Within vdW-DF2, tetragonal TlSe (I4/mcm) is found to have a cell parameter a of 8.508 Å and a lattice constant c of 7.445 Å. As measured, it has a = 8.036, c = 7.014 Å (TlSe type (tI16)).
alpha-potassium hydrogen difluoride was studied in BEEF-vdW, where its cell parameter a equals 5.837 Å and its lattice constant c equals 6.991 Å. As measured, it has a = 5.67, c = 6.81 Å (tetragonal).
Within revPBE+D3, gadolinium monosilicide (Pnma) is found to have a cell parameter a of 7.879 Å, a b-axis lattice constant of 3.791 Å and a lattice constant c of 5.655 Å. Measurements on GdSi (Pnma) find a = 7.973, b = 3.858, c = 5.753 Å (diffraction, on the paper's own axes).
Within PBE0, orthorhombic bismuth(III) sulfide is found to have a cell parameter a of 11.720 Å, a b-axis lattice constant of 3.978 Å and a lattice constant c of 11.192 Å. In the lab, Bi2S3 (Pnma) shows a = 11.322 Å (powder X-ray diffraction, on the paper's own axes).